{"compound": "cubic Ga2 Li1 Pd1", "space_group": "Fm-3m, cubic", "system": "at 5 GPa", "method": "rev-vdW-DF2", "bulk modulus [GPa]": 113}
{"compound": "GeSi5C5Sn", "space_group": "R3", "system": "+1% biaxial strain in the (0001) plane", "method": "GGA-PBE", "mean electron mass [electron masses]": 0.36}
{"compound": "orthorhombic Re3 Ru5", "space_group": "Pmm2, orthorhombic", "method": "MACE-MPA-0 (machine-learned potential)", "energy of formation [eV per atom]": -0.04}
{"compound": "rhombohedral C5 Si4 Zr1", "space_group": "R3m, rhombohedral", "method": "GFN1-xTB (tight binding)", "mean electron mass [electron masses]": 4.14}
{"compound": "trigonal Hf2 Pt3 Se10", "space_group": "P-3m1, trigonal", "method": "GGA-PBE", "density of states within about 0.4 eV of the Fermi level [states/eV per atom]": 0.167}
{"compound": "tetragonal Ge1 Mg1 O2", "space_group": "P4/nmm, tetragonal", "method": "rev-vdW-DF2", "density [g/cm³]": 3.468, "mean distance to the nearest neighbour [Å]": 2.053, "lattice constant a [Å]": 3.882, "lattice constant c [Å]": 8.191, "mean distance from the Mg site to its 4 nearest neighbours [Å]": 1.951}
{"compound": "MgPbSSe", "space_group": "R3m", "method": "PET-MAD-S 1.6 (machine-learned potential)", "bulk modulus [GPa]": 58}
{"compound": "cubic Cr3 Si1", "space_group": "Pm-3n, cubic", "experimental value": "a = 4.555 Å (A15), density 6.52 g/cm³ (A15, pycnometric)", "method": "GGA-PBE", "lattice constant a [Å]": 4.516, "density [g/cm³]": 6.638, "mean distance to the nearest neighbour [Å]": 2.325, "shortest distance from Cr to its first shell of neighbours [Å]": 2.258, "longest distance from Cr to its first shell of neighbours [Å]": 2.765}
{"compound": "LaB12Si", "space_group": "P4/mmm", "method": "revTPSS", "density of states within about 0.4 eV of the Fermi level [states/eV per atom]": 0.138}
{"compound": "orthorhombic Al2 B2 N3 P1", "space_group": "Pmm2, orthorhombic", "method": "PET-OMAD-S (machine-learned potential)", "remark": "doubtful: the cell is unstable against strain in DFT", "shear modulus (Hill average) [GPa]": 93.82, "Young's modulus (Hill average) [GPa]": 243.3}
{"compound": "tetragonal Bi1 Cd1 Li1", "space_group": "P4/nmm, tetragonal", "method": "r²SCAN", "volume [Å³ per atom]": 23.7}
{"compound": "low quartz (SiO2)", "system": "at 1.5 GPa", "experimental value": "SiO2 (P3221) at ambient pressure: volume 12.54 Å³/atom (diffraction)", "method": "BKS (force field)", "volume [Å³ per atom]": 12.3}